Crystal, Space group, Case, Functional, Remark, Result, measured
CuAlTe2, R3m, -, HSE, doubtful, calculated smallest direct gap 0.268 eV, CuAlTe2 (I-42d): band gap 2.06 eV
monoclinic InB₃N₄, Cm, -1% (001) biaxial strain, r²SCAN, -, "energy relative to the unstrained cell 3.188 meV/atom; mean in-plane stress, positive in tension -5.589 GPa", -
tetragonal Ba₂RbSbO, P4/mmm, -, GGA-PBEsol, without LO-TO splitting, highest zone-center phonon frequency 282 cm⁻¹, -
tetragonal Co₃Ni₂Rh, P4/mmm, -, vdW-DF-cx, -, net magnetic moment 1.18 μB per atom, -
zinc-blende strontia, -, -, HSE, -, calculated smallest direct gap 4.755 eV, "SrO (Fm-3m): smallest direct gap 5.79 eV (at X, at an unstated temperature, by optical measurements, on a single crystal)"
monoclinic ordered BeSiP₀.₅Sb₁.₅, C2, -, r²SCAN, -, volume 22.3 Å³ per atom, -
orthorhombic Mg₂BaO₃, Immm, -, MACE-MPA-0 (machine-learned potential), -, formation energy -2.72 eV per atom, -
rock-salt potassium bromide, -, -, HSE, -, calculated band gap 5.61 eV, band gap 7.6 eV